Computed values

HfNbS4 in P2/m, atomically thin sheet, thickness 1 layer | DFT-PBE (remark: doubtful: it includes the strain energy of another functional's geometry) | enthalpy of formation -1.27 eV/atom
Pt2S2SeTe in P3m1 | PBE+D3(BJ) | average volume per atom 19.4 Å³ per atom
TiVC2 in P4/mmm, (110) surface plane, 12.6 Å thick | DFT-PBEsol | surface energy per unit area 1.55 J/m^2
barium hexafluorostannate in R-3, (11-20) surface plane, 3.8 Å thick | DFT-PBE | calculated band gap 5.54 eV
WMoS2Se2 in P-6m2, neutral S monovacancy, calculated in a cell of 24 atoms | HSE06@PBE | calculated maximum bandgap in the neighbourhood of the Fermi energy 0.777 eV | calculated electronic gap between occupied and empty levels 0.777 eV; vs experiment: WMoS2Se2 (alloy, P63/mmc): optical gap = 1.74 eV (nanostructure, UV-Vis absorbance)
H4MgCdO4 in C2/m, atomically thin sheet, thickness 1 layer | r²SCAN+D4 | E_vac − E_CBM 1.19 eV
calcite-type ferric borate in R-3c, neutral B-on-Fe antisite defect, calculated in a cell of 40 atoms | DFT-HSE06 | calculated maximum bandgap in the neighbourhood of the Fermi energy 3.611 eV | calculated electronic gap between occupied and empty levels 3.611 eV | net spin magnetization integrated over the cell 5 Bohr magnetons | largest on-site spin moment 4.076 Bohr magnetons
TiSnSi2O8 in P3 | MACE-MPA-0 (machine-learned potential) | enthalpy of formation -2.61 eV/atom
SnGe5 in Imm2, (010) surface plane, 12.4 Å slab, dangling bonds saturated with H | WC (remark: doubtful: it includes the strain energy of another functional's geometry) | γ (relative to bulk and molecular H2) 0.269 J/m^2
Ag2InAlSe4 in I-4, (100) surface plane, 9.0 Å thick | HSE06@PBE | IP 6.36 eV
Ta2NbC3 in P-6m2, neutral Nb vacancy, 36-atom cell, from the pure elements | PET-OMAD-S (machine-learned potential) | defect formation enthalpy ΔHf 5.15 eV
HfO2 in P42/nmc, (100) surface, 7.0 Å film | DFT (LDA) | E_vac − E_CBM 2.40 eV; vs experiment: HfO2 (phase not stated): electron affinity = 2.7 eV
GeAsSe in Pnna, atomically thin sheet, thickness 1 layer | r²SCAN+D3(BJ) | cleaving energy 0.30 J/m^2
lead scandium tantalum oxide in Amm2, Sb on the Pb site, site fraction 1/6 | SCAN | calculated maximum bandgap in the neighbourhood of the Fermi energy 2.781 eV | calculated electronic gap between occupied and empty levels 0.000 eV
IrNiGaBi in Pmn2_1 | DFT-r2SCAN | electronic DOS in a window of about ±0.2 eV centered on the Fermi energy 0.486 states/eV per atom
BeBr2 in Ibam, neutral Br interstitial, 30-atom cell | DFT-r2SCAN | net spin magnetization integrated over the cell 1 Bohr magnetons | largest on-site spin moment 0.349 Bohr magnetons
ZrTiN2O in Cc, (010) surface, 10.8 Å film | DFT-PBEsol | calculated band gap 1.51 eV
monoclinic AlGaO3 in C2/m, (100) surface, 20.9 Å film | revPBE | E_vac − E_CBM 4.10 eV
Y3Ti3Al2C2 in Cmm2 | DFT-r2SCAN | electronic DOS in a window of about ±0.4 eV centered on the Fermi energy 0.639 states/eV per atom
KZnLaH6 in P3m1, neutral Zn monovacancy, 54-atom simulation cell, with respect to the elemental phases | PET-MAD-S 1.6 (machine-learned potential) | defect formation enthalpy ΔHf 2.53 eV
magnesium metatitanate, As on the O site in a sheet, site fraction 1/18 | WC | net spin magnetization integrated over the cell 1 Bohr magnetons | largest on-site spin moment 0.291 Bohr magnetons
FeAsTe3, atomically thin sheet | DFT-PBE | work function φ 4.70 eV
D022 VNi3 in I4/mmm | SevenNet-0 (machine-learned potential) | average volume per atom 11.2 Å³ per atom; vs experiment: volume = 11.31 Å³/atom (diffraction)
SnSSe in Cm, sheet, 2 layers | PBE+D3(BJ) (remark: doubtful) | reciprocal of the direction-averaged inverse hole effective mass 0.439 m_0
Nb2W3S5Se5 in Cm, atomically thin sheet, layer count 2 | PBE+D3(BJ) | average nearest-neighbor distance 2.465 Å | out-of-plane distance between the outermost atoms 9.662 Å | mean interlayer d-spacing 6.127 Å
lanthanum aluminum oxide in Imma, neutral La monovacancy, calculated in a cell of 40 atoms | DFT-PBEsol | average nearest-neighbor outward relaxation at the defect site 0.096 Å | largest displacement magnitude among host-lattice atoms 0.259 Å
Si2CGe in P-4m2 | DFT (LDA) | electronic DOS in a window of about ±0.4 eV centered on the Fermi energy 0.130 states/eV per atom
MnFe3 in R-3m | PET-OMat-S (machine-learned potential) | frequency of the lowest Γ-point optical mode (negative values denote imaginary frequencies) 108.0 cm^-1
PdAuSn8, (010) thin film, ~12 Å thick, indexed on the ordered crystal's axes, outermost Sn replaced by Bi | DFT-r2SCAN | work function φ 3.92 eV
SnO, sheet | DFT-PBE | lattice parameter a 3.849 Å | average nearest-neighbor distance 2.257 Å | out-of-plane distance between the outermost atoms 2.360 Å | average bond length from Sn to its 4 closest atoms 2.257 Å
Se in C2 | revPBE+D3(BJ) | K0 35 GPa; vs experiment: Se (phase not stated): bulk modulus = 9.1 GPa (measurement temperature between 1 and 300 K)
AlB2P3 in Cmc21, (110) surface, 15.5 Å film | DFT-PBE | IP 5.01 eV